Calculated properties

Within PBEsol, Mo1 N1 (space group P63/mmc) (+1.6% uniaxial strain along [11-20]) is found to have a theoretical band gap of 0.00 eV. Experiment gives unstrained Mo1 N1 (P63mc) a band gap of 0 eV (a metal, no gap).
Within LDA, As4 B1 Y3 (space group P3m1) (at 8 GPa) is found to have a theoretical band gap of 0.51 eV.